DFT results

Crystal  Space group  Case  Method  Remark  Result  experiment
rhombohedral Pb4CdS3Se2  R3m  (11-20)-oriented surface, 6.2 Å film  r2SCAN+rVV10+SOC  doubtful: it includes the strain energy of another functional's geometry  surface energy 0.57 J/m2  -
tetragonal Ir3Ga2Al  P4/mmm  -  r2SCAN  doubtful: the average over energy may be far from the value at the Fermi level itself, and can even change the other way  D(E) averaged from about 0.4 eV below to about 0.4 eV above E_F 0.382 states/eV per atom  -
trigonal Sr3Cu4As4  P-3m1  neutral Vac_Sr (site 2 of 2), 33-atom cell  r2SCAN  -  average outward breathing displacement of the defect's nearest neighbours -0.005 Å; largest atomic shift in the host crystal 0.055 Å  -
SnGe6Se2S3Te2  Imm2  -  PBEsol  -  volume 23.1 Å^3/atom  -
monoclinic Ga6Al2P3As5  Pm  neutral Al_P (site 1 of 3), 32-atom cell  LDA  doubtful  net spin magnetic moment per cell 0.000 μ_B  -
orthorhombic NbVO5  Pmn21  -  r2SCAN+rVV10  -  theoretical maximum gap around the Fermi energy 2.301 eV; theoretical E_gap (HOMO-LUMO) 2.301 eV  -
monoclinic ScSbSeTe2  C2/m  ultrathin sheet, 2 layers  HISS+SOC  -  theoretical smallest valence-to-conduction band gap at the same k-point 1.710 eV  -
monoclinic La8AuZn2  C2/m  -  r2SCAN  -  lattice parameter a 18.84 Å; cell length b 5.349 Å; c lattice constant 6.957 Å; ρ_calc 6.937 g/cm3; average distance from each atom to its closest neighbor 3.111 Å; interaxial angle β in the conventional cell 100.8 deg  -
hexagonal WRh3  P63/mmc  Pb_W, 1 in 6  HSE06  -  D(E) averaged from about 0.4 eV below to about 0.4 eV above E_F 0.530 states/eV per atom  -
trigonal Ta2Mo  P-3m1  (10-10)-oriented surface, 11.9 Å film  vdW-DF3-opt1  -  D(E) averaged from about 0.2 eV below to about 0.2 eV above E_F 0.924 states/eV per atom  -
trigonal IrPt2  P-3m1  (10-10)-oriented surface, 16.7 Å film  LDA  -  D(E) averaged from about 0.2 eV below to about 0.2 eV above E_F 1.481 states/eV per atom  -
tetragonal Mo7Ag  P4/mmm  neutral Vac_Mo (site 2 of 3), 32-atom cell  HSE06  -  D(E) averaged from about 0.4 eV below to about 0.4 eV above E_F 0.656 states/eV per atom  -
gallium(III) nitride  -  (110)-cut slab, about 8 Å thick, with In for the outermost Ga  r2SCAN  -  theoretical band-gap energy 0.00 eV  -
orthorhombic Ta2NbC3  Cmcm  (001)-oriented surface, 8.9 Å film  LDA  doubtful: it includes the strain energy of another functional's geometry  surface energy 2.14 J/m2  -
ThSi2-type YSi2  I41/amd  K substituting for Y, 10% K  LDA  -  D(E) averaged from about 0.4 eV below to about 0.4 eV above E_F 0.442 states/eV per atom  -
Hf2TaSi2  -  (100)-cut slab, about 14 Å thick (on the ordered crystal's own axes), with Zr for the outermost Hf  r2SCAN  -  D(E) averaged from about 0.2 eV below to about 0.2 eV above E_F 0.660 states/eV per atom  -
orthorhombic Ag6ZnSn2  Immm  neutral Zn_Ag (11-fold site), 27-atom cell, from the pure elements  r2SCAN+rVV10  -  energy of formation 0.02 eV  -
rhombohedral In5Ga2P6As  R3m  neutral P_i, 42-atom cell, from the pure elements  TM  doubtful: it includes the strain energy of another functional's geometry  energy of formation 2.25 eV  -
monoclinic Sn2WMo2S10  Cm  ultrathin sheet, 1 layer  rVV10  -  cleavage energy E_cl 0.42 J/m2  -
orthorhombic Ti4N  Cmmm  neutral Vac_Ti (15-fold site), 30-atom cell, Ti-rich  r2SCAN+rVV10  -  energy of formation 4.25 eV  -
tetragonal RaSr2F6  I4/mmm  -  PET-MAD-S 1.6+D3(BJ) (machine-learned potential)  -  second-order elastic constant C44 31.26 GPa; Poisson's ratio ν_H in the Hill approximation 0.292; longitudinal sound velocity v_l (polycrystalline) 4.272 km s⁻¹; aggregate shear-wave velocity V_S 2.316 km s⁻¹; Θ_D (elastic) 294.6 K  -
monoclinic Co2NiPd5  P2/m  -  MACE-MPA-0 (machine-learned potential)  -  G_H 68.39 GPa; Young's modulus E in the Hill approximation 180.6 GPa; highest zone-center phonon frequency of the computed cell 244.9 cm^-1; mixing energy relative to CoNi3 and CoPd3 in the R-3m structure 34.72 meV/atom; Poisson's ratio ν_H in the Hill approximation 0.320; longitudinal sound velocity v_l (polycrystalline) 4.957 km s⁻¹  -
monoclinic CoNi2Se4  C2/m  -  r2SCAN  -  D(E) averaged from about 0.2 eV below to about 0.2 eV above E_F 0.577 states/eV per atom  -
hexagonal Ti3Ir2Ge3  P-62m  (10-10)-oriented surface, 6.1 Å film  r2SCAN+SOC  -  work function φ 4.54 eV  -
SrO  -  (10-11) film, about 15 Å thick, with Se for the outermost O  r2SCAN-L  -  theoretical band-gap energy 1.03 eV  -
aluminum arsenide  -  Cl_As, 1 in 27  M08-SO  -  theoretical maximum gap around the Fermi energy 2.386 eV  undoped AlAs (F-43m): band gap 2.16 eV
tetragonal Cu3AuIn8  P422  -  PET-MAD-S 1.6 (machine-learned potential)  -  aggregate shear-wave velocity V_S 1.359 km s⁻¹; Θ_D (elastic) 168.0 K  -
Ca3GaO  Pm-3m  Hg substituting for Ga, 1 in 7  r2SCAN+SOC  doubtful: it includes the strain energy of another functional's geometry  ΔE_sub -0.34 eV  -
UPtSn  P-62m  -  PBEsol+D3(BJ)-ATM  -  D(E) averaged from about 0.2 eV below to about 0.2 eV above E_F 2.283 states/eV per atom; spin polarisation of the electronic states near the Fermi level 70.65 %; largest local spin magnetic moment μ_spin 2.144 μ_B  -
monoclinic ScBi2S4Cl  C2/m  -  PBEsol  doubtful: it relaxed to a cell whose proportions differ from the given one's by over 8%  theoretical band-gap energy 1.60 eV  -
hexagonal NbAu2  P6/mmm  Mg_Au, 1 in 18  r2SCAN  -  D(E) averaged from about 0.4 eV below to about 0.4 eV above E_F 0.428 states/eV per atom  -
ZrPtSi2  Cmcm  -  HISS  -  theoretical band-gap energy 0.00 eV  -